First-principles data

rhombohedral Bi₈Cd₁₆TaSb₇O₄₈ (R3) was studied in r2SCANh, where its formation energy equals -1.45 eV/atom. the tetragonal Ru₂Be₂Ga(001) surface (I4/mmm) was studied in the study of adsorption in HSE06 (starting from r2SCAN's structures), where its adsorption energy of H by HSE06 equals -0.771 eV. the rhombohedral ScTi₂N₂(011̄5) surface (R3̄m) was studied in RPBE, where its adsorption energy of N by RPBE equals -2.50 eV. Within r²SCAN, the Cl interstitial (Clᵢ) in cubic Hf₃Zn₃N (Fd3̄m) (remark: with the framework broken) is found to have a binding energy of one added Cl atom of -0.41 eV. Within r²SCAN, NiAs2 (Pbca) is found to have a volume of 16.0 Å³/atom. As measured, NiAs2 (Pbca) has a volume of 15.86 Å³/atom (diffraction). monoclinic Ba₈V₇O₂₂ (C2/m) was studied in r2SCAN+U+rVV10 (remark: the magnetic order is undecided), where its largest atomic moment equals 1.51 μB, its magnetisation equals 0.15 T and its lead of parallel spins over the best other order equals 0.0 meV per magnetic atom. orthorhombic BiVO₄ (Pbcn) was studied in r2SCAN+rVV10, where its volume equals 13.1 Å³/atom. When it is measured, the volume is 13.51 Å³/atom (diffraction). Within r2SCAN+rVV10, orthorhombic TiSe₅ (Cmcm) is found to have a density of 5.03 g/cm³, an energy above competing phases of 4 meV/atom, a cohesive energy of 3.72 eV/atom and a states at Fermi level of 0.01 per eV per atom. the tetragonal ThAu₂Al₂(112) surface (P4/nmm) was studied in r²SCAN, where its work function equals 3.98 eV. Fe incorporated on the Sn sublattice (FeSn) in tetragonal Mg₂SnGeP₄ (I4̄) was studied in the study of a defect (r2SCAN, against HSE06's band edges), where its defect's formation energy in mid-gap, under the growth that favours it equals 2.09 eV and its defect's formation energy in mid-gap on its cheapest site, under the growth that favours it equals 2.09 eV. Within r2SCAN+rVV10, a neutral Se vacancy in Sn2Sb2Se5 (P-3m1) is found to have a change of the net moment by a vacancy of 0.00 μB. Within r²SCAN, scheelite-type YVO4 (I41/a) is found to have a bulk modulus of 155 GPa. Experiment gives it a bulk modulus of 138 GPa (powder, high-pressure XRD). triclinic PbMg₁₄FeSi₈O₃₂ (P1̄) was studied in r2SCAN+U (remark: the magnetic order is undecided), where its magnetic moment equals 0.07 μB/atom. Within r2SCAN+rVV10, rhombohedral Sc₂GeTe₄ (R3̄m) is found to have a density of 5.49 g/cm³, an energy above competing phases of 76 meV/atom and a cohesive energy of 4.19 eV/atom. The (010) surface of PbSi7N10 (Pc) was studied in r²SCAN, where its surface energy equals 2.02 J/m2. Within r²SCAN, trigonal V₂Ru₃Si (P3̄m1) is found to have a formation energy of -0.53 eV/atom. the cubic Ni₂TiSi(110) surface (Fm3̄m) was studied in RPBE (remark: on (110), with the saddle 0.33 eV below the gas), where its barrier to splitting gaseous H2O in RPBE equals 0.00 eV. Within RPBE, monoclinic Pd₃Te₄ (C2/m) (remark: on (20−1)) is found to have a double layer's capacitance in RPBE of 13.1 μF/cm² and a potential of zero charge in RPBE of -0.01 V. The (201) surface of Zr2AlSi2 (P4/mbm) was studied in r²SCAN, where its surface energy equals 1.35 J/m2. Within r²SCAN, Sc2O2(SeO3) (P21/c) is found to have a density of 3.84 g/cm³, an energy above competing phases of -14 meV/atom and a cohesive energy of 5.85 eV/atom. Within r²SCAN, tetragonal V₆CrGa (I4/mmm) is found to have a bulk modulus of 195 GPa. Within r²SCAN, orthorhombic YCu₂Al₅ (Immm) is found to have a shear modulus of 66 GPa and a Young's modulus of 163 GPa. Within derived from HSE06 and from a hydrogen-like model (on r2SCAN's band mass), Be incorporated on the Al sublattice (BeAl) in cubic Al₈SbAs₇ (F4̄3m) is found to have a distance of the dopant's acceptor level from the nearer band edge of 0.08 eV. orthorhombic FeNiSi (Pnma) was studied in r2SCAN+rVV10, where its density equals 7.00 g/cm³, its energy above competing phases equals 39 meV/atom, its cohesive energy equals 5.25 eV/atom and its states at Fermi level equals 0.33 per eV per atom. V2Al (Fmmm) was studied in r²SCAN, where its volume equals 13.9 Å³/atom. the orthorhombic HfGe₂(001) surface (Cmcm) was studied in r²SCAN (remark: on (001), with the saddle 0.45 eV below the gas), where its barrier to splitting gaseous H2O in r2SCAN equals 0.00 eV. Within r²SCAN, the tetragonal Sc₃Ir₅Si₂(110) surface (P4/mbm) (alternate slab termination) is found to have a surface energy of 2.15 J/m2. Within the study of a defect in DD-RSH-CAM (with r2SCAN's lattice and size correction), antisite Zn on the Se sublattice (ZnSe) in monoclinic Zn₃SeS₂ (Cc) is found to have a defect's donor level by DD-RSH-CAM, below the conduction-band bottom of 1.49 eV, a defect's acceptor level by DD-RSH-CAM, above the valence-band top of 3.08 eV and a defect's deepest level by DD-RSH-CAM, from the nearer band edge of 1.55 eV. Within HSE, monoclinic SbTe₂ (C2/m) is found to have a theoretical least direct gap of 0.45 eV. hexagonal WGe₂ (P6₂22) was studied in r²SCAN, where its density equals 12.09 g/cm³, its energy above competing phases equals 222 meV/atom, its cohesive energy equals 5.02 eV/atom and its states at Fermi level equals 0.21 per eV per atom. In the lab, WGe2 (MoSi2 type, I4/mmm) shows a density of 12.1 g/cm³ (X-ray density, Ge-rich limit of homogeneity range, X-ray powder diffraction). delafossite AgScO2 (R-3m) was studied in HSE, where its complexity factor of the electrons in HSE06 equals 1.4, its electron mass in HSE06, in the lightest direction equals 0.31 mₑ, its electron mass in HSE06, in the heaviest direction equals 1.29 mₑ, its least vertical distance from the electrons' band to the next, near its edge, in HSE06 equals 2.35 eV, its assured complexity factor of the electrons in HSE06 equals 1.4 and its assured density-of-states mass of the electrons in HSE06 equals 0.77 mₑ. Within r²SCAN, orthorhombic Pd₂S₃ (Pmmn) is found to have a magnetic moment of 0.00 μB/atom.